Simulation summary

arupite (Ni3(PO4)2·8H2O), for T = 300 K by r²SCAN+U+rVV10 -> 50% thermal conductivity accumulation frequency 76 1/cm, 90% thermal conductivity accumulation frequency 155 1/cm
Ca2ZnO3 in #36 by DFT-r2SCAN -> wavenumber ν̃ of the most intense IR line 378 1/cm, IR intensity of the most intense mode 694 km/mol, IR intensity summed over all modes 3408 km/mol, highest longitudinal-optic (LO) polar mode frequency 610 1/cm
Ba3Cr2O8 in C2 by r²SCAN+U -> magnetic moment 0.15 Bohr magnetons per atom
Cd2GeSiP4 in I-4 by DFT-r2SCAN -> elastic constant C16 0.6 GPa
Ca2LaSbO6 in P21/c, holes by r²SCAN with spin–orbit coupling -> maximum PF/τ at 300 K 12 ×10¹⁰ W/(m K² s), maximum PF/τ at 600 K 23 ×10¹⁰ W/(m K² s), maximum PF/τ at 900 K 28 ×10¹⁰ W/(m K² s)
CdZnSeS in #156 by DFT-r2SCAN -> isochoric specific heat capacity (298 K) 0.324 kJ/(kg K)
SrLaAsTe in R3m, electrons by r²SCAN with spin–orbit coupling (remark: The undoped crystal's own electrons and holes change the coefficient by 10 μV/K or more up to 10¹⁸ per cm³ at 900 K, and the second set's often at heavier doping and lower temperature too. Those values hang on the gap, and on giving electrons and holes the same relaxation time. r2SCAN usually makes a gap too narrow. HSE06 gives these bands a gap of 1.12 eV) -> Seebeck coefficient α for a doping density of 1e+18/cm³ at 600 K -588 uV/K, Seebeck coefficient α for a doping density of 1e+19/cm³ at 600 K -390 uV/K, Seebeck coefficient α for a doping density of 1e+20/cm³ at 600 K -201 uV/K, Seebeck coefficient α for a doping density of 1e+21/cm³ at 600 K -63 uV/K
RbLaW2O8 in #12 by DFT-r2SCAN -> atomic volume 14.7 Å³ per atom; vs measured: volume = 14.68 Å³/atom (diffraction)